Calculated properties

When ScSi2TaO8 [I-4] is calculated with PET-OMAD-S (machine-learned potential), the volume is 9.3 Å3/atom.
We ran rVV10 on monoclinic In2PbGeTe2 [Cm, monoclinic] (+3% biaxial strain in (001), no Poisson relaxation) and found that its E(ε) − E(0) is 13.37 meV/atom and its direction-averaged in-plane stress σip (positive for tension) is 1.861 GPa.
We ran rigid-ion Morse (force field) on reidite (ZrSiO4) [I4_1/a, tetragonal] (+1.6% (001) biaxial strain) and found that its volume is 10.1 Å3/atom. When unstrained ZrSiO4 (I41/a) is measured, the volume is 9.81 Å³/atom (diffraction).
When cubic K2TiNbO6 [Fm-3m, cubic] is calculated with PBEsol, the volume is 12.3 Å3/atom.